Calculated properties

Experiment gives CdSnP2 (I-42d) a = 5.9 Å and a density of 4.853 g/cm³ (chalcopyrite, X-ray).
Q: What does DFT-HSE06 give for chalcopyrite CdSnP2 (space group I-42d)?
A: The lattice constant a is 5.932 Å, the lattice constant c is 11.58 Å, the density is 4.776 g/cm³, the mean distance to the nearest neighbour is 2.532 Å, the shortest distance from Cd to its first shell of neighbours is 2.582 Å and the longest distance from Cd to its first shell of neighbours is 2.582 Å.

Q: What does r2SCAN+D3(BJ) give for W4Se5S3 (space group Cm) (+0.75% uniaxial strain along [010])?
A: The lattice constant a is 26.29 Å, the lattice constant b is 3.274 Å, the lattice constant c is 5.610 Å, the density is 8.614 g/cm³, the mean distance to the nearest neighbour is 2.455 Å and the shortest distance from S to its first shell of neighbours is 2.396 Å.

Measurements on C24H12Cl4N4O2S8 (P-1) find a = 3.757, b = 12.243, c = 15.804 Å (293.1 K, X-ray diffraction, on the paper's own axes).
Task: estimate the r2SCAN+D3(BJ) result for C24H12Cl4N4O2S8 (space group P-1, #2) (under 2 GPa pressure).
Answer: lattice constant a 3.549 Å, lattice constant b 11.60 Å, lattice constant c 15.47 Å, density 2.101 g/cm³, mean distance to the nearest neighbour 1.303 Å and shortest distance from O to its first shell of neighbours 1.254 Å

Task: estimate the DFT-r2SCAN result for the barium lanthanum silver sulfide BaLaAgS3 (space group Cmcm, #63).
Answer: lattice constant a 4.254 Å, lattice constant b 13.78 Å, lattice constant c 10.78 Å, density 5.045 g/cm³ and mean distance to the nearest neighbour 2.702 Å

Task: estimate the DFT-r2SCAN result for NiCuAl4 (space group P3m1).
Answer: lattice constant a 2.775 Å, lattice constant c 12.41 Å, density 4.619 g/cm³ and mean distance to the nearest neighbour 2.549 Å

Task: estimate the DFT-r2SCAN result for the vanadium zinc aluminum carbide V4ZnAlC2 (space group P-6m2, #187).
Answer: lattice constant a 2.897 Å, lattice constant c 13.04 Å, density 5.609 g/cm³, mean distance to the nearest neighbour 2.182 Å, shortest distance from Al to its first shell of neighbours 2.735 Å and longest distance from Al to its first shell of neighbours 2.897 Å

Q: What does DFT-PBEsol give for the Ti-Ni compound Ti2Ni7 (space group C2/m, #12)?
A: The lattice constant a is 4.473 Å, the lattice constant b is 7.952 Å, the lattice constant c is 6.066 Å, the density is 8.140 g/cm³, the mean distance to the nearest neighbour is 2.358 Å and the β of the conventional cell is 106.7 °.

Q: What does DFT-r2SCAN give for the Pd-Au-In compound Pd4AuIn (space group C2/m, #12) (ε_biax = -0.8% in the (001) plane)?
A: The lattice constant a is 8.859 Å, the lattice constant b is 3.918 Å, the lattice constant c is 5.819 Å, the density is 12.73 g/cm³, the mean distance to the nearest neighbour is 2.796 Å and the shortest distance from In to its first shell of neighbours is 2.791 Å.

Q: What does DFT-r2SCAN give for the Ba-Mg-In compound BaMgIn3 (space group I-4m2, #119)?
A: The lattice constant a is 4.835 Å, the lattice constant c is 12.60 Å, the density is 5.707 g/cm³, the mean distance to the nearest neighbour is 3.076 Å, the shortest distance from In to its first shell of neighbours is 2.873 Å and the longest distance from In to its first shell of neighbours is 2.963 Å.

Task: estimate the DFT-r2SCAN result for Bi2RuAlO6 (space group R-3) (+1.5% biaxial strain in the (0001) plane).
Answer: lattice constant a 5.696 Å, lattice constant c 12.72 Å, density 8.949 g/cm³, mean distance to the nearest neighbour 2.034 Å, shortest distance from Bi to its first shell of neighbours 2.380 Å and longest distance from Bi to its first shell of neighbours 2.430 Å

Q: What does DFT-r2SCAN give for the lead tin telluride PbSn4Te5 (space group R-3m, #166)?
A: The lattice constant a is 4.530 Å, the lattice constant c is 55.51 Å, the density is 6.667 g/cm³ and the mean distance to the nearest neighbour is 3.195 Å.

Q: What does r2SCAN+rVV10 give for InB3N2As2 (space group Pmm2, #25)?
A: The lattice constant a is 3.182 Å, the lattice constant b is 6.717 Å, the lattice constant c is 5.660 Å, the density is 4.463 g/cm³ and the mean distance to the nearest neighbour is 1.763 Å.

Task: estimate the DFT-PBEsol result for Hg2Cd2SSe3 (space group P3m1, #156).
Answer: lattice constant a 4.283 Å, lattice constant c 13.97 Å, density 6.693 g/cm³ and mean distance to the nearest neighbour 2.604 Å

Q: What does DFT-r2SCAN give for the Ni-Al compound Ni8Al (space group I4/mmm, #139)?
A: The lattice constant a is 7.415 Å, the lattice constant c is 3.505 Å, the density is 8.557 g/cm³ and the mean distance to the nearest neighbour is 2.457 Å.

Task: estimate the r2SCAN+D3(BJ) result for C4H10N12O8 (space group C2/c, #15) (under 3 GPa pressure).
Answer: lattice constant a 25.67 Å, lattice constant b 4.365 Å, lattice constant c 10.51 Å, density 2.003 g/cm³, mean distance to the nearest neighbour 1.171 Å and shortest distance from O to its first shell of neighbours 0.980 Å

Task: estimate the DFT-r2SCAN result for the yttrium rhodium phosphide YRh2P2 (space group P4/nmm, #129).
Answer: lattice constant a 4.100 Å, lattice constant c 9.455 Å, density 7.453 g/cm³, mean distance to the nearest neighbour 2.494 Å, shortest distance from P to its first shell of neighbours 2.315 Å and longest distance from P to its first shell of neighbours 2.438 Å